formula & symmetry & functional & remark & formation energy [eV/atom] & expt. \\
\hline
CsSnSb & R3m & PBEsol & - & -0.35 & - \\
Zr$_2$TiPdSi$_4$ & Pm & PET-OMat-S (machine-learned potential) & - & -0.66 & - \\
ordered Mg$_{0.25}$Zn$_{0.75}$S & Pm & PBEsol+D3(BJ) & - & -1.00 & - \\
PtPbSeTe & Pmn2$_1$ & LDA & - & -0.27 & - \\
Rh$_2$PtCuAl$_4$ & R$\bar{3}$m & OFR2 & - & -0.82 & - \\
Mg$_5$Co & P4/mmm & LDA & - & 0.07 & - \\
Rb2CdZnAs2 & P-6m2 & r²SCAN & - & -0.52 & - \\
VRh$_3$ & P6$_3$/mmc & MS-B86bl & doubtful: it includes the strain energy of another functional's geometry & -0.44 & - \\
Cu$_4$SnPbSe$_6$ & Cm & PET-OMat-S (machine-learned potential) & - & -0.25 & - \\
SrRh$_2$GeP & I4mm & r²SCAN+rVV10 & - & -0.95 & - \\
AgSr$_2$LaSe$_4$ & P2/m & r²SCAN & - & -1.88 & - \\
α-titanium(III) oxide & - & r²SCAN & - & -3.17 & formation enthalpy -1521 kJ/mol (298 K, Kubaschewski thermochemical tables) \\
Mo2IrNi & Pmm2 & r²SCAN & - & -0.15 & - \\
Y$_3$Ag$_2$AuCu$_3$In$_3$ & Imm2 & r²SCAN & - & -0.43 & - \\
GaAl$_4$P$_2$As$_3$ & I$\bar{4}$m2 & LDA & - & -0.51 & - \\
Al$_2$B$_6$N$_5$P$_3$ & P3m1 & PBEsol & - & -0.56 & - \\
Pd8Ga & I4/mmm & PBEsol & - & -0.23 & - \\
Gd$_3$Pd$_5$RhIn$_3$ & Imm2 & HSE06 & - & -0.90 & - \\
Ta$_2$CN & P$\bar{3}$m1 & LDA & - & -0.79 & - \\
SrZn$_2$ & I4$_1$/amd & vdW-DF-C09 & - & -0.18 & - \\
K$_2$Li$_2$SeS & Imma & vdW-DF-cx & - & -1.42 & - \\
Rb2PtP2 & Cmcm & SCAN+rVV10 & - & -0.65 & - \\
Rb$_2$ThPbSeS$_3$ & Pm & SevenNet-0 (machine-learned potential) & - & -1.38 & - \\
La$_3$LuO$_6$ & P3m1 & MACE-MPA-0 (machine-learned potential) & - & -3.59 & - \\
PbZn3Se3Te & R3m & HSE06 & - & -0.64 & - \\
TiMo$_3$CN$_3$ & P3m1 & rev-vdW-DF2 & doubtful: it includes the strain energy of another functional's geometry & -0.77 & - \\
Ba$_4$Zn$_3$AgGe$_4$ & I$\bar{4}$2m & MS2 & doubtful: it includes the strain energy of another functional's geometry & -0.47 & - \\
CsInCdBr$_6$ & P312 & PBEsol & - & -1.22 & - \\
anti-CdCl2-type diyttrium carbide & - & rSCAN & doubtful: it includes the strain energy of another functional's geometry & -0.47 & - \\
SrHfAu2 & P4/mmm & HSE06 & - & -0.50 & - \\
Cs2LiInCl6 & P-3m1 & r²SCAN-L & - & -1.89 & - \\
L12 VNi$_3$ & - & HSE06 & - & -0.09 & - \\